Computed values

When Zn2SSe (P-4m2) is calculated with vdW-DF2 (remark: without LO-TO splitting), the highest zone-center phonon frequency is 266 cm-1.
When ordered Cd0.2Mg0.8S (R3m, No. 160) is calculated with BLYP, the formation energy is -1.47 eV/atom.
We ran LDA on α-GeTe (R3m, No. 160) (at 4.5 GPa) and found that its lowest optical phonon at the zone centre (negative if imaginary) is 76.93 cm⁻¹.
We ran PBE on Ag2Hg (P6/mmm, No. 191) and found that its lowest optical phonon at the zone centre (negative if imaginary) is -46.76 cm⁻¹.
We ran PBE on FeAg3 (Pm-3m) (on the lattice of AlAg3) and found that its lowest optical phonon at the zone centre (negative if imaginary) is 95.85 cm⁻¹.
We ran PBEsol on Al2PBi (R3m, No. 160) and found that its volume is 26.3 Å³/atom.
We ran PBE on thortveitite-type In2Si2O7 and found that its mean electron effective mass is 0.34 m_e.
We ran MACE-MPA-0 (machine-learned potential) on Mn2Co3Pt3 (P-4m2, No. 115) and found that its elastic constant C44 is 122.8 GPa.
We ran r2SCAN on InAlAsSb (Pm) (+0.75% uniaxial strain along [100]) and found that its longest distance from As to its first shell of neighbours is 2.712 Å.
We ran PBE on Ba2TiRuO6 (P4/mmm) (at 6 GPa) and found that its lattice constant a is 3.975 Å, its lattice constant c is 8.020 Å, its density is 6.809 g/cm³, its mean distance to the nearest neighbour is 2.148 Å, its shortest distance from Ba to its first shell of neighbours is 2.811 Å and its longest distance from Ba to its first shell of neighbours is 2.833 Å.
When InAl2PAs2 (Imm2, No. 44) ((010) in-plane biaxial strain of +2.4%) is calculated with GFN1-xTB (tight binding), the energy relative to the unstrained cell is 9.033 meV/atom and the mean in-plane stress, positive in tension is 2.593 GPa.
When rock-salt PbSe (Fm-3m) is calculated with r2SCAN+rVV10, the shear modulus (Hill average) is 31.23 GPa, the Young's modulus (Hill average) is 79.06 GPa, the elastic constant C11 is 142.9 GPa, the elastic constant C12 is 12.85 GPa and the elastic constant C44 is 18.19 GPa. Measurements on PbSe (Fm-3m) find a shear modulus of 25.3 GPa (rock salt, ultrasonic sound velocity), a Young's modulus of 65.2 GPa (300 K, from measured sound speeds, ultrasonic pulse-echo), a C11 of 124 GPa (cubic), a C12 of 19.3 GPa (300 K) and a C44 of 16 GPa (cubic).
We ran HSE06 on ordered Mg0.5Zn0.5O (Cm, No. 8) (Cm-ordered, unlike-pair fraction 54%) (remark: doubtful: it includes the strain energy of another functional's geometry) and found that its energy relative to the Pmn21 order is -0.466 meV/atom.
We ran PBE on ordered In0.6Al0.4P (R3m, No. 160) ((0001) in-plane biaxial strain of +2.4%) and found that its volume is 24.9 Å³/atom.
We ran PBE on δ-MoC and found that its density of states within about 0.2 eV of the Fermi level is 0.645 states/eV per atom, its mean Fermi velocity is 5.786 10⁵ m/s, its shear modulus (Hill average) is 159.6 GPa, its Young's modulus (Hill average) is 413.0 GPa, its elastic constant C11 is 660.3 GPa and its elastic constant C12 is 171.7 GPa.
When HfVSe4 (P2/m, No. 10) is calculated with r2SCAN+rVV10, the net magnetic moment is 0.19 μB/atom.
When rutile SnO2 (P42/mnm) (+3.6% shear strain between [100] and [001]) is calculated with PBEsol, the lowest optical phonon at the zone centre (negative if imaginary) is 102.1 cm⁻¹.
We ran PBE+D3(BJ) on BaSi2 (P6/mmm, No. 191) and found that its density of states within about 0.2 eV of the Fermi level is 0.582 states/eV per atom and its mean Fermi velocity is 5.415 10⁵ m/s.
When HfGe2SiO8 (Cmmm, No. 65) is calculated with PBEsol, the density is 6.810 g/cm³, the mean distance to the nearest neighbour is 1.865 Å, the lattice constant a is 6.224 Å, the lattice constant b is 6.394 Å, the lattice constant c is 5.880 Å and the mean distance from the Hf site to its 6 nearest neighbours is 2.037 Å.
When Ba2SrTi3O9 (Amm2, No. 38) is calculated with PBE, the calculated smallest direct gap is 2.408 eV.
When PbGe (F-43m, No. 216) is calculated with WC, the volume is 31.7 Å³/atom.
We ran MACE-MPA-0+D3(BJ) (machine-learned potential) on AlGa2N3 (Imm2, No. 44) (remark: without LO-TO splitting) and found that its highest zone-center phonon frequency is 703 cm-1.
We ran LDA on SrMnCoAs2 (I-4m2) (-1.6% biaxial strain in the (001) plane) and found that its net magnetic moment is 0.26 μB/atom.
When MnFeCoNi (Pmm2, No. 25) ((001) in-plane biaxial strain of -0.8%) is calculated with MEAM (force field), the energy relative to the unstrained cell is 1.325 meV/atom and the mean in-plane stress, positive in tension is -2.315 GPa.
When B4 ZnO is calculated with CHGNet 0.3.0 (machine-learned potential), the volume is 12.4 Å³/atom. Experiment gives ZnO (P63mc) a volume of 11.90 Å³/atom (293 K, diffraction).
When Sn3N4 (P31c) is calculated with PBE+D3, the calculated band gap is 0.37 eV. In the lab, Sn3N4 (γ, spinel, Fd-3m) shows a band gap of 1.55 eV.
We ran PBE on NbVO4 (Cmmm) and found that its density of states within about 0.2 eV of the Fermi level is 0.558 states/eV per atom, its spin polarisation near the Fermi level is 84.36 % and its largest spin moment on one atom is 1.598 μB.
We ran r2SCAN+D3(BJ) on PHF2 (P212121, No. 19) ((001) in-plane biaxial strain of +1%) and found that its calculated band gap is 3.48 eV.
We ran PBE on CsAgF2 (P4/mmm, No. 123) (remark: doubtful) and found that its hole mass (harmonic mean over directions) is 1.880 m_e.
We ran PBE on B20 NiSi (P213, No. 198) ((001) in-plane biaxial strain of +1%) and found that its density of states within about 0.2 eV of the Fermi level is 0.350 states/eV per atom, its energy relative to the unstrained cell is 0.826 meV/atom and its mean in-plane stress, positive in tension is 1.307 GPa.
When ordered LiMnP0.25As0.75 (P4mm, No. 99) is calculated with PBEsol, the volume is 15.0 Å³/atom.
We ran r2SCAN on Sc3CoC4 (Immm, No. 71) (-3% [100] uniaxial strain) and found that its volume is 10.9 Å³/atom. When unstrained Sc3CoC4 (Immm) is measured, the volume is 11.11 Å³/atom (293 K, diffraction).